First-principles data

crystal, symmetry, case, method, result, experimental value
monoclinic potassium triborate, "P21/c, monoclinic", -, LDA, mean atomic volume 11.5 Å³ per atom, -
orthorhombic germanium monosulfide, -, r2SCAN-D4 optimized structure, r2SCAN, high-frequency dielectric constant ε∞ 10.3, electronic permittivity 14.8 (along c)